First-principles data

PBE+rVV10L run on BN [P-6m2] finished: calculated direct band gap = 4.461 eV; vs measured: BN (hexagonal layered, P63/mmc): smallest direct gap = 6.36 eV (film, 300 K, photocurrent excitation spectroscopy)
GW (G₀W₀@PBE) run on rutile-type SiO2, uniaxially strained by +1% along [110] finished: calculated direct band gap = 8.134 eV; vs measured: unstrained SiO2 (P42/mnm): optical gap = 8.75 eV (single crystal, 290 K, optical absorption threshold)
HSE06@PBE run on ZnMgSe2 [P3m1], +2% (0001) biaxial strain finished: calculated direct band gap = 2.420 eV
HSE06@PBE run on rhombohedral LaAlO3 [R-3c] finished: calculated direct band gap = 5.988 eV; vs measured: band gap = 5.6 eV (single crystal, optical measurement)
HSE06@PBE run on YNaSe2 [R-3m], -0.8% (0001) biaxial strain finished: calculated direct band gap = 3.730 eV
PBE+D3(BJ) run on antifluorite K2Te finished: calculated direct band gap = 2.212 eV
LDA run on α-AlNaO2 finished: calculated direct band gap = 5.302 eV
HSE06@PBE run on LuAsO3 [R-3c] finished: calculated direct band gap = 1.133 eV